In experiments on FeS2 (Pnnm), the volume is 13.61 Å³/atom (diffraction).
Task: estimate the GGA-PBE result for marcasite FeS2.
Answer: volume 13.6 Å³ per atom

Q: What does r2SCAN+rVV10 give for PbLiF3 [P63, No. 173] (gap: HSE06, wavelength: 589, thickness: 500)?
A: The computed Kane energy of the transition across the least direct gap is 3.98 eV.